Computed values

Compound	Symmetry	Case	Theory	Remark	Cell volume per atom [Å³/atom]	measured
1T-PtSe2	P-3m1	-	rev-vdW-DF2	-	20.6	volume = 20.18 Å³/atom (diffraction)
B6PBi3Sb2	P3m1	+0.8% uniaxial strain along [1-100]	r2SCAN	-	18.4	-
MgGa2HfO6	R3, no. 146	-1.5% uniaxial strain along [0001]	PBEsol	-	10.4	-
PtRu5Al6	Cmmm, no. 65	-	PBEsol	-	13.3	-
LiBi2NbO6	R3, no. 146	R3 order with 50% unlike pairs	PBEsol	-	12.9	-
Cr8Al	C2/m, no. 12	-	PBEsol	doubtful: it relaxed to a cell whose proportions differ from the given one's by over 8%	11.5	-
Ba2SrRu3O9	R-3m, no. 166	at 3 GPa	r2SCAN	-	13.1	-
carbon dioxide (CO2)	P42/mnm, no. 136	-	SevenNet-l3i5+D3(BJ) (machine-learned potential)	-	14.3	CO2 (Pa-3): volume = 14.82 Å³/atom (150 K, diffraction)
KAgPtF6	P312, no. 149	-2% biaxial strain in the (0001) plane	OFR2	-	17.1	-
CsAlSe2	Immm, no. 71	at 8 GPa	MACE-MPA-0 (machine-learned potential)	-	26.5	-
BaSrH2Br4	P1, no. 1	P1 order with 50% unlike pairs	PET-OMat-S (machine-learned potential)	-	29.7	-
C12H4Br4O2	P21/c	at 4 GPa	HSE06+D3(BJ)	-	12.2	C12H4Br4O2 (P21/c) at ambient pressure: volume = 14.55 Å³/atom (100 K, diffraction)
NbSn2S2Se4	P3m1, no. 156	-1.2% biaxial strain in the (0001) plane	r²SCAN+D3(BJ)	-	23.4	-
La3BiSe2	P-3m1, no. 164	at 1.5 GPa	PBEsol	-	29.2	-
SrNiF6	R-3	-	LDA+U	-	11.8	SrNiF6 (R-3m): volume = 12.02 Å³/atom (diffraction)
IrBiS	P213	-	r2SCAN	-	19.7	-
NbVPt2	P4/mmm	-	PET-OMat-S (machine-learned potential)	-	15.4	-
La3In2Ga	P-3m1, no. 164	-0.8% biaxial strain in the (11-20) plane	r²SCAN+rVV10	-	28.8	-
SnGeS2	P4/mmm	-	rVV10	-	23.4	-
BaCaAl4Se4Te4	C222, no. 21	-	PBEsol	-	29.6	-
HfNi2Al5	I4/mmm, no. 139	-1.5% biaxial strain in the (001) plane	vdW-DF3-opt1	-	14.1	-
δ-AuSn	P63/mmc	+1.5% uniaxial strain along [0001]	PBEsol	-	22.7	unstrained AuSn (P63/mmc): volume = 22.35 Å³/atom (diffraction)
cherepanovite (rhodium monoarsenide)	-	-0.8% uniaxial strain along [001]	PET-OMAD-S (machine-learned potential)	-	15.3	unstrained RhAs (Pnma): volume = 15.09 Å³/atom (diffraction)
MgZn2-type PuOs2	-	-	MACE-MPA-0 (machine-learned potential)	-	17.9	PuOs2 (Fd-3m): volume = 17.79 Å³/atom (diffraction)
Fe3Cu2	R-3m, no. 166	-	PBEsol	not the ground state	10.7	-
InAl4PSb4	I-4, no. 82	at 1 GPa	r2SCAN	-	27.9	-
Zr3TaC2N2	R-3m, no. 166	+1% biaxial strain in the (0001) plane	PET-OMat-S (machine-learned potential)	-	12.3	-
SnHg5S3TeSe2	Cm, no. 8	-	r2SCAN	-	25.4	-
Ba3Sr3Ir3Al2Ga	Cm, no. 8	-	r2SCAN	-	35.1	-
La2AsN	P4/mmm, no. 123	+2.4% uniaxial strain along [110]	r²SCAN+D3(BJ)	-	24.8	-
Pd5Zn3	Cmmm, no. 65	+3% biaxial strain in the (010) plane	PET-MAD-S 1.6 (machine-learned potential)	-	14.6	-
PdAu	R-3m, no. 166	-3% biaxial strain in the (11-20) plane	PBEsol	-	15.4	-